DFT results

compound  symmetry  system  measured  functional  remark  result
Sc2InAl2N5  C2/c  -  -  PET-OMat-S (machine-learned potential)  -  formation energy -1.12 eV/atom
Cd1 Hg3 Mg2 O6  No. 146  -  -  PBEsol  -  calculated E_gap 0.00 eV
Zn3Sn  I4/mmm  -  -  PBE+D3  -  calculated E_gap 0.00 eV
C1 Mn2 Na2 S1  No. 99  -  -  PBEsol  -  net spin moment 0.34 Bohr magnetons per atom
As2 Ba2 Li1 Na1  No. 189  +3% biaxial strain in the (10-10) plane  -  CHGNet 0.3.0 (machine-learned potential)  -  volume 29.8 Å³ per atom
Ge1 Hf1 O4  No. 65  -  -  SevenNet-0 (machine-learned potential)  -  formation energy -2.56 eV/atom
Al2 La1 O6 Y1  No. 155  -2.4% biaxial strain in the (0001) plane  -  PBE  -  strain energy 18.46 meV/atom; mean in-plane normal stress in the tension-positive convention -11.57 GPa
NaLiSiH6  F-43m  +1% uniaxial strain along [111], other dimensions held  -  PBE  without LO-TO splitting  ω_max(Γ) 1888 cm^-1
Co1 Ge1 Pt1 Si1  No. 6  on the lattice of PdPtGeSi  -  PBE  -  DOS within ~0.2 eV of EF 0.396 states/eV per atom; largest local magnetic moment (spin contribution) 0.038 μ_B
Ge1 S2 Sb2 Te2  -  two-dimensional crystal  -  HSE06@PBE  doubtful  conduction band minimum below the vacuum level 4.41 eV
cubic perovskite PbSnO3  Pm-3m  -  PbSnO3 (Fd-3m): band gap = 2.8 eV (powder, UV-vis diffuse reflectance)  mBJ  -  calculated Eg (direct) 3.796 eV
Co2 Cu1 Ni1  No. 187  -  -  EAM (force field)  -  frequency of the lowest Γ-point optical mode (negative values denote imaginary frequencies) 85.15 cm^-1
Mo3S4Te2  -  sheet, -0.8% uniaxial strain along a shortest lattice vector  -  PBEsol  doubtful  ionization potential 4.92 eV
ordered W0.5Mo0.5  No. 74  -  -  PBE  -  DOS within ~0.2 eV of EF 0.532 states/eV per atom; average Fermi velocity 7.284 10⁵ m/s; direction-averaged Drude plasma frequency 7.579 eV; orientationally averaged ρλ figure of merit 7.513 10⁻¹⁶ Ω m²
Mo1 Ru3 Si3 V2  No. 38  -  -  PET-OMAD-S (machine-learned potential)  -  bulk elastic modulus 233 GPa
Mo1 Si6 W2  No. 21  +0.8% biaxial strain in the (100) plane  -  PBE  -  lattice constant a 4.598 angstrom; unit-cell edge length b 8.068 angstrom; lattice constant c 6.690 angstrom; ρ 8.459 g/cm^3; average nearest-neighbor distance ⟨dNN⟩ 2.589 angstrom; shortest Mo–X distance (X in the first shell) 2.597 angstrom
Pd2AgCu  Fm-3m  -  -  EAM (force field)  -  volume 14.9 Å³ per atom
Sb1 Te4 Y1  No. 187  at 4.5 GPa  -  PBE  -  DOS within ~0.2 eV of EF 0.610 states/eV per atom
lonsdaleite-type Sn  -  -3% biaxial strain in the (11-20) plane, other dimensions held  -  PBE  -  DOS within ~0.2 eV of EF 0.048 states/eV per atom; strain energy 20.01 meV/atom; mean in-plane normal stress in the tension-positive convention -3.049 GPa
Pt1 S1 Te3 Ti1  -  two-dimensional crystal  -  r²SCAN+rVV10  -  DOS within ~0.2 eV of EF 0.202 states/eV per atom
Al1 Nb6 Pt1  No. 200  -  -  PBE  doubtful: it includes the strain energy of another functional's geometry  formation energy -0.30 eV/atom
Lu1 P2 Pd4  No. 136  -  -  PBEsol  -  ρ 10.21 g/cm^3; average nearest-neighbor distance ⟨dNN⟩ 2.452 angstrom; lattice constant a 7.765 angstrom; lattice constant c 3.573 angstrom; average Pd-site bond length (9 nearest neighbors) 2.698 angstrom
ordered Ga0.125Al0.875As  No. 12  -2.25% uniaxial strain along [100], other dimensions held  -  PET-OMAD-S (machine-learned potential)  -  strain energy 4.580 meV/atom; applied uniaxial stress (σ > 0 for tension) -3.740 GPa
O6 Pb2 Ti1 Zr1  No. 123  on the lattice of Pb2HfZrO6  -  HSE06  -  calculated E_gap 3.36 eV
CsRbPb2I6  P4/mmm  at 4.5 GPa  -  RPBE  -  calculated E_gap 0.66 eV
spinel CdAl2O4  No. 227  +1.6% uniaxial strain along [001]  -  PBEsol  without LO-TO splitting  ω_max(Γ) 760 cm^-1
In2AlSb3  P3m1  -  -  LDA  -  volume 32.0 Å³ per atom
C2 Si1 Ti1  No. 115  -  -  LDA  -  formation energy -0.01 eV/atom
CdHgSeTe  P3m1  -  -  Stillinger-Weber (force field)  -  bulk elastic modulus 47 GPa
S4 Se2 W3  -  two-dimensional crystal, +1.2% biaxial strain in its plane  -  LDA  doubtful  conduction band minimum below the vacuum level 4.05 eV
Nb4C2PS  P-6m2  -1.2% biaxial strain in the (0001) plane  -  PBE  -  εzz (z normal to the (0001) plane) 1.194 %
Al4 Mg1 O8 Zn1  No. 216  -  -  LDA  doubtful: it includes the strain energy of another functional's geometry  formation energy -3.12 eV/atom